First-principles data

- rock-salt lead(II) telluride: DFT (LDA) longitudinal speed of sound in a polycrystal 3.209 km/s, transverse speed of sound in a polycrystal 1.849 km/s, elastic Debye temperature 191.5 K [measured: longitudinal speed of sound 2910 m/s (300 K, ultrasonic pulse-echo), transverse speed of sound 1610 m/s (rock-salt, ultrasonic), Debye temperature 176.7 K (rock salt, 0 K, from elastic constants, ultrasonic wave velocity)]
- CuAu-ordered InGaP2 (P-4m2), +2% biaxial strain in the (001) plane: DFT-PBEsol longitudinal speed of sound in a polycrystal 5.214 km/s, transverse speed of sound in a polycrystal 2.975 km/s, elastic Debye temperature 345.6 K
- zinc-blende AlP (F-43m): DFT (LDA) longitudinal speed of sound in a polycrystal 7.960 km/s, transverse speed of sound in a polycrystal 4.400 km/s, elastic Debye temperature 536.2 K [measured: Debye temperature 687 K (300 K)]
- zinc-blende BP (F-43m), +1.5% uniaxial strain along [111]: DFT-PBEsol longitudinal speed of sound in a polycrystal 11.26 km/s, transverse speed of sound in a polycrystal 7.364 km/s, elastic Debye temperature 1059 K [measured: unstrained BP (F-43m): Debye temperature 985 K]
- VRuSi (F4̄3m): PET-OMAD-S (machine-learned potential) longitudinal speed of sound in a polycrystal 6.187 km/s, transverse speed of sound in a polycrystal 2.428 km/s, elastic Debye temperature 331.9 K
- Mg2Si (Fm-3m): DFT (LDA) longitudinal speed of sound in a polycrystal 7.703 km/s, transverse speed of sound in a polycrystal 4.793 km/s, elastic Debye temperature 574.4 K [measured: Debye temperature 578 K (from elastic constants, from measured elastic constants)]
- rock-salt RbI (Fm-3m): DFT-PBE longitudinal speed of sound in a polycrystal 2.175 km/s, transverse speed of sound in a polycrystal 1.201 km/s, elastic Debye temperature 106.3 K [measured: longitudinal speed of sound 2.24 km/s (298 K), transverse speed of sound 1.2 km/s (at 298 K), Debye temperature 115 K (measured at about half the Debye temperature)]
- pyrite-type ruthenium diselenide, at 4.5 GPa: PET-OMAD-S (machine-learned potential) longitudinal speed of sound in a polycrystal 6.040 km/s, transverse speed of sound in a polycrystal 3.551 km/s, elastic Debye temperature 458.0 K
- B1 strontia, at 6 GPa: PET-OMAD-S (machine-learned potential) longitudinal speed of sound in a polycrystal 6.162 km/s, transverse speed of sound in a polycrystal 3.420 km/s, elastic Debye temperature 451.5 K [measured: SrO (rock salt, Fm-3m) at ambient pressure: longitudinal speed of sound 5.674 km/s (single crystal, 300 K, Hill average from single-crystal constants, ultrasonic pulse), transverse speed of sound 3.43 km/s (single crystal, 300 K, Hill average from single-crystal constants, ultrasonic pulse), Debye temperature 446 K (calorimetric, from very high temperature heat capacity)]
- calcium difluoride (Fm3̄m): PET-OMAD-S (machine-learned potential) longitudinal speed of sound in a polycrystal 6.570 km/s, transverse speed of sound in a polycrystal 3.651 km/s, elastic Debye temperature 511.4 K [measured: longitudinal speed of sound 6.655 km/s (fluorite, 298 K, Hill average of single-crystal constants, pulse ultrasonic), transverse speed of sound 3.664 km/s (fluorite, 298 K, Hill average of single-crystal constants, pulse ultrasonic), Debye temperature 474 K (from Debye-type fit to thermal expansion)]
- InAlN2 (P3m1), -1.2% biaxial strain in the (10-10) plane: DFT-PBEsol longitudinal speed of sound in a polycrystal 7.005 km/s, transverse speed of sound in a polycrystal 3.670 km/s, elastic Debye temperature 523.4 K
- Cr3Sn (Pm-3n): PET-OMAD-S (machine-learned potential) longitudinal speed of sound in a polycrystal 6.338 km/s, transverse speed of sound in a polycrystal 3.405 km/s, elastic Debye temperature 478.6 K